Computed values

Calculations on SnTiBr6 (Fm-3m) with r²SCAN (remark: doubtful) yield an electron effective mass m* of 2.62 m_e.
With HLE17, we obtain for Cs2GeCl5Br (I4mm) (+3% uniaxial strain along [001], other dimensions held) a computed energy band gap of 2.39 eV.
With r²SCAN, we obtain for orthorhombic ordered Zn0.6Hg0.4S0.8Te0.2 (Imm2, orthorhombic) ((001) plane strained biaxially by +1.6%) a mean atomic volume of 23.9 A^3/atom.
Calculations on tetragonal In7AgBa2 (P-4m2, tetragonal) with r²SCAN yield an E_form of -0.48 eV atom⁻¹.
With HSE06+D3(BJ), we obtain for monoclinic Sn3Nb2S10 (C2/m, monoclinic) an electron effective mass m* of 0.61 m_e.
With r²SCAN, we obtain for CaLu2ZrO6 (R3) an electron effective mass m* of 0.64 m_e.
With HSE06+D3(BJ), we obtain for monoclinic C24H16S2 (P21, monoclinic) (pressure: 1 GPa) (remark: doubtful: the cell isn't fully relaxed) a computed minimum direct energy gap of 2.414 eV.
Calculations on a 2D sheet of yttrium iodide (at the lattice parameters of NpI3) with PBEsol+SOC yield an IP of 5.63 eV.
With r²SCAN, we obtain for trigonal Nb2SrSe6 (P-31m, trigonal) a mean atomic volume of 28.5 A^3/atom.
Calculations on triclinic C4H12Br6O4Ta2 (P-1, triclinic) (pressure: 0.5 GPa) with rVV10 yield a mean atomic volume of 14.2 A^3/atom. Experiment gives C4H12Br6O4Ta2 (P-1) at ambient pressure a volume of 14.38 Å³/atom (100 K, diffraction).
Calculations on tetragonal W2Ti5 (I4/mmm, tetragonal) with PET-OMat-S (machine-learned potential) yield a c44 of 52.54 GPa, a ν_H of 0.363, an aggregate compressional wave velocity V_P of 4.462 km/s, a transverse acoustic velocity v_T in polycrystalline form of 2.069 km/s and an elastic Debye temperature θ_D of 270.3 K.
Calculations on monoclinic ordered KAlSe1.5S0.5 (Pm, monoclinic) with TPSSh yield a computed minimum direct energy gap of 4.040 eV and a median photon energy of the optical transitions of 7.436 eV.
With PBEsol, we obtain for orthorhombic In2PdNi (Pmm2, orthorhombic) (+1% (001) biaxial strain, out-of-plane dimension fixed) a computed energy band gap of 0.00 eV.
With MACE-MPA-0 (machine-learned potential), we obtain for trigonal HgCdBeS3 (P3m1, trigonal) a c44 of 14.70 GPa, a ν_H of 0.363, an aggregate compressional wave velocity V_P of 3.949 km/s, a transverse acoustic velocity v_T in polycrystalline form of 1.832 km/s and an elastic Debye temperature θ_D of 218.2 K.
With MACE-MPA-0 (machine-learned potential), we obtain for hexagonal AlAuV4B2 (P-6m2, hexagonal) (at the lattice parameters of V4AuAlC2) a bulk modulus B of 167 GPa.
Calculations on Hf2Sn3Se10 (C2/m) (+1.5% biaxial strain in the (001) plane) with r2SCAN+D3(BJ) yield an energy difference ΔE with respect to the unstrained lattice of 2.549 meV/atom and a ⟨σ_∥⟩ (tension positive) of 1.064 GPa.